First-principles data

Task: estimate the PBEsol result for Zn2SnO3 (space group Cm).
Answer: electron effective mass 0.42 m0

Q: What does PBE give for hafnium germanate (space group Cmmm)?
A: The electron effective mass is 0.32 m0.

Task: estimate the r2SCAN result for copper(I) oxide (space group Pn-3m).
Answer: electron effective mass 0.92 m0
When it is measured, the electron mass is 0.985 m_e (cuprite, time-resolved cyclotron resonance).

Task: estimate the PBEsol+U result for ordered Sr0.5Ca0.5TiO3 (space group P4/mmm).
Answer: electron effective mass 0.58 m0

Task: estimate the LDA result for Ga2BP3 (space group P3m1).
Answer: electron effective mass 0.37 m0

Q: What does GLLB-SC give for WSSe (space group Cm)?
A: The electron effective mass is 0.52 m0.

Task: estimate the PBEsol result for zinc sulphide (space group P6_3mc) (+1.5% uniaxial strain along [0001]).
Answer: electron effective mass 0.17 m0
As measured, unstrained ZnS (phase not stated) has an electron mass of 0.27 m_e (300 K, zincblende and wurtzite not distinguished).

Q: What does PBEsol give for PbAg2GeSe4 (space group Ama2)?
A: The electron effective mass is 0.28 m0.

Q: What does PBEsol give for antifluorite sodium telluride?
A: The electron effective mass is 0.21 m0.

Task: estimate the rVV10 result for B6N5Sb (space group R32) (remark: doubtful).
Answer: electron effective mass 0.98 m0

Q: What does r2SCAN give for zinc pyroarsenate (space group C2/m) (+2% uniaxial strain along [010], other dimensions held)?
A: The electron effective mass is 0.30 m0.

Q: What does r2SCAN give for InCsO2 (space group P6_3/mmc) (at 4 GPa)?
A: The electron effective mass is 0.33 m0.